We ran DFT-LDA on a substitutional cadmium impurity at the magnesium site (CdMg) in Sr4Mg3 [Cmmm] (1 in 12) and found that its density of states within about 0.4 eV of the Fermi energy is 1.083 states/eV per atom.

When the (110) surface of Ni2AgCuIn8 [P422] (4.6 Å film) is calculated with r2SCAN+rVV10 (remark: doubtful), the density of states within about 0.2 eV of the Fermi energy is 0.623 states/eV per atom.

We ran DFT (r2SCAN) on a substitutional fluorine impurity at the oxygen site (FO) in calcium titanate [R-3] (1 in 24) and found that its net μ_spin per cell is 1 Bohr magnetons and its highest spin moment of any atom is 0.500 Bohr magnetons.

When the (010) surface of Sc6Zn5Si [Cmmm] (14.0 Å film) is calculated with hybrid DFT (HSE06), the calculated bandgap energy is 0.0 eV.

We ran AM05 on a substitutional indium impurity at the magnesium site (InMg) in ordered BaMg1.5Zn0.5 [R-3m] (1 in 12) and found that its density of states within about 0.4 eV of the Fermi energy is 0.838 states/eV per atom.

We ran hybrid DFT (HSE06) on the (110) surface of Rb4HfTe4 [I-42m] (10.5 Å film) and found that its surface energy per unit area is 0.2 J/m2.

When a substitutional aluminum impurity at the zinc site (AlZn) (site 2 of 3) in Hg3Zn3S2Se4 [P3m1] (1 in 12) is calculated with PBEsol+D3(BJ), the calculated gap between the highest occupied and lowest unoccupied levels is 0.000 eV.

When the (001) surface of 3C-SrIrO3 (8.3 Å film) is calculated with DFT (r2SCAN), the calculated bandgap energy is 0.0 eV. In experiments on bulk SrIrO3 (Pnma), the band gap is 0 eV (a metal, no gap).

When the (100) surface of thallium nickelate [Pnma] (10.6 Å film) is calculated with DFT (PBEsol), the density of states within about 0.2 eV of the Fermi energy is 0.356 states/eV per atom, the spin polarization P close to the Fermi level is -18.95 % and the highest spin moment of any atom is 0.452 Bohr magnetons.

When the (110) surface of FeRhCoGa [F-43m] (4.1 Å film) is calculated with HISS (remark: doubtful: the cells may be in different spin or electronic states, so their differences needn't come from the stated change), the magnetic moment is 1.4 μB/atom.

When a neutral gallium-site vacancy (VGa) (site 2 of 2) in InGa4AlSb6 [Cm] (36-atom cell, from the pure elements) is calculated with DFT (PBEsol) (remark: doubtful), the defect formation energy is 1.7 eV.

When a neutral silicon-site vacancy (VSi) (next to 4 Si) in GeSi2 [P63/mmc] (36-atom cell) is calculated with optB86b-vdW, the net μ_spin per cell is 0.021 Bohr magnetons and the highest spin moment of any atom is 0.002 Bohr magnetons.

When the (110) surface of RuRh4Al5 [P4/mmm] (6.3 Å film) is calculated with HSE12, the calculated bandgap energy is 0.0 eV.

We ran DFT (r2SCAN) on Sr2Ca2MgCdP4 [Cm] and found that its electron effective mass is 0.38 m_0.

When the (110) surface of Sc2IrCo [Fm-3m] (4.4 Å film) is calculated with DFT (PBEsol) (remark: doubtful: the cells may be in different spin or electronic states, so their differences needn't come from the stated change), the density of states within about 0.2 eV of the Fermi energy is 0.646 states/eV per atom.

When Sb substituting for Se (next to 1 Mg and 3 Zn) in MgZnSe2 [P3m1] (1 in 18) is calculated with DFT (PBEsol) (remark: doubtful: the moment doesn't fit the electron count, so bands are partly filled on this k-mesh), the net μ_spin per cell is 0.745 Bohr magnetons and the highest spin moment of any atom is 0.144 Bohr magnetons.

When Fe4CoNi2 [Fmm2] is calculated with BEEF-vdW, the density of states within about 0.4 eV of the Fermi energy is 0.990 states/eV per atom, the spin polarization P close to the Fermi level is -45.21 % and the highest spin moment of any atom is 2.650 Bohr magnetons.

When BaZn2Al2Ga3 [Cm] is calculated with WC (remark: doubtful: it includes the strain energy of another functional's geometry), the ΔEf is -0.3 eV/atom.

When NbV2Cr [C2/m] is calculated with RPA@r2SCAN (remark: doubtful: it includes the strain energy of another functional's geometry), the energy of mixing ΔE_mix (reference states: V3Cr and Nb3Cr, both in space group Immm) is 24.57 meV/atom.

We ran DFT (r2SCAN) on a substitutional hafnium impurity at the zirconium site (HfZr) in ZrIrPt2 [P4/mmm] (1 in 8) and found that its energy of substitution is -0.1 eV.

When Sc8Ta [I4/mmm] is calculated with PET-MAD-S 1.6 (machine-learned potential), the ΔEf is 0.1 eV/atom.

When a neutral tungsten-site vacancy (VW) (site 1 of 8) in ordered Ta0.75Nb0.25W2 [P3m1] (36-atom cell, from the pure elements) is calculated with mBEEF (remark: doubtful: it includes the strain energy of another functional's geometry), the defect formation energy is 4.4 eV.

When neutral interstitial lanthanum (La_i) in LaPd3In2 [P63/mmc] (36-atom cell) is calculated with vdW-DF-C09, the density of states within about 0.4 eV of the Fermi energy is 0.513 states/eV per atom.

We ran DFT (PBEsol) on V4Pd4Ag3Au [C2] (remark: doubtful) and found that its Au–neighbour distance averaged over the 12 closest atoms is 2.747 angstrom and its Ag–neighbour distance averaged over the 12 closest atoms is 2.750 angstrom.